Simulation summary

Q: What does BLYP give for cubic PtPdSi [F-43m, #216] (+1.5% biaxial strain in the (001) plane)?
A: The average volume per atom is 16.8 Å³ per atom.

Q: What does PBEsol give for tetragonal calcium copper oxychloride [I4/mmm, #139]?
A: The average volume per atom is 15.6 Å³ per atom.
In the lab, it shows a volume of 15.99 Å³/atom (diffraction).

Q: What does LDA give for Heusler LaCu2In?
A: The average volume per atom is 18.8 Å³ per atom.
In experiments on it, the volume is 20.04 Å³/atom (diffraction).

Task: estimate the PBE result for tetragonal MgCdTe2 [P-4m2, #115] (-2.4% uniaxial strain along [001]).
Answer: average volume per atom 35.1 Å³ per atom

Task: estimate the LDA result for orthorhombic lead(II) oxide [Pmn2_1, #31] (-0.75% biaxial strain in the (010) plane) (remark: doubtful).
Answer: average volume per atom 17.4 Å³ per atom
Measurements on unstrained PbO (P4/nmm) find a volume of 19.67 Å³/atom (182 K, diffraction).

Q: What does PBEsol give for tetragonal HfZr2SnO8 [I-4, #82]?
A: The average volume per atom is 11.1 Å³ per atom.

Task: estimate the PBEsol result for orthorhombic FeCoPtNi [Pmmm, #47].
Answer: average volume per atom 11.9 Å³ per atom

Task: estimate the PBEsol result for rhombohedral Zr3TiO8 [R-3m, #166].
Answer: average volume per atom 10.4 Å³ per atom

Q: What does optB88-vdW give for hcp Ru [P63/mmc] (+1% biaxial strain in the (0001) plane)?
A: The average volume per atom is 14.2 Å³ per atom.
In experiments on unstrained Ru (P63/mmc), the volume is 13.57 Å³/atom (diffraction).

Task: estimate the PBE result for rhombohedral Hf2Ta3C5 [R-3m, #166] (at 3 GPa).
Answer: average volume per atom 11.6 Å³ per atom

Q: What does PBEsol give for tetragonal RuRhAl2 [P4/mmm, #123]?
A: The average volume per atom is 13.1 Å³ per atom.

Task: estimate the RPBE result for hexagonal rhenium trioxide [P6_322, #182] (+1.5% biaxial strain in the (0001) plane).
Answer: average volume per atom 12.3 Å³ per atom
As measured, unstrained ReO3 (Pm-3m) has a volume of 13.02 Å³/atom (diffraction).

Q: What does r2SCAN give for α-quartz silica?
A: The average volume per atom is 12.7 Å³ per atom.
Measurements on it find a volume of 12.57 Å³/atom (diffraction).

Task: estimate the PET-OMat-S (machine-learned potential) result for rhombohedral magnesium zirconate [R-3, #148] (at 3 GPa).
Answer: average volume per atom 11.6 Å³ per atom

Q: What does rigid-ion Morse (force field) give for tetragonal SrCaZr2O6 [I-42m, #121]?
A: The average volume per atom is 13.7 Å³ per atom.

Task: estimate the vdW-DF result for orthorhombic YInGa2N4 [Pmmm, #47] (at 10 GPa).
Answer: average volume per atom 12.1 Å³ per atom